Q: What does r²SCAN give for ZrTa5Ru8Ga2 (space group P2/m)?
A: The volume per atom is 15.3 Å³ per atom.

Task: estimate the GGA-PBEsol result for W2S3 (space group P21/m).
Answer: volume per atom 16.0 Å³ per atom

Task: estimate the PET-OMAD-S (machine-learned potential) result for chalcopyrite MgSnAs2 (space group I-42d).
Answer: volume per atom 27.6 Å³ per atom

When SrRuO3 (Pnma) is measured, the volume is 12.08 Å³/atom (diffraction).
Task: estimate the OFR2 result for SrRuO3 (space group Imma).
Answer: volume per atom 12.1 Å³ per atom

Q: What does r²SCAN+D3(BJ) give for TiNbPdZn (space group P4mm)?
A: The volume per atom is 15.5 Å³ per atom.

In experiments on PbO2 (Pbcn), the volume is 13.49 Å³/atom (diffraction).
Q: What does r²SCAN+rVV10 give for scrutinyite (lead dioxide)?
A: The volume per atom is 13.5 Å³ per atom.

Task: estimate the r²SCAN+D3(BJ)-ATM result for Sn2AgAu3In2Bi2 (space group P3m1).
Answer: volume per atom 27.9 Å³ per atom

Q: What does r²SCAN give for Hf4NiGe (space group I422)?
A: The volume per atom is 18.6 Å³ per atom.

Experimentally, ZnTe (P63mc) has a volume of 27.59 Å³/atom (diffraction).
Q: What does HSE06 give for wurtzite zinc telluride?
A: The volume per atom is 29.0 Å³ per atom.

Task: estimate the GGA-PBEsol result for Sc2Ru4GaAl (space group P4/mmm).
Answer: volume per atom 14.6 Å³ per atom

Q: What does r²SCAN+D4 give for CaMgF4 (space group C2/c)?
A: The volume per atom is 12.2 Å³ per atom.

Q: What does GGA-PBEsol give for LuBiO4 (space group P2/c)?
A: The volume per atom is 12.5 Å³ per atom.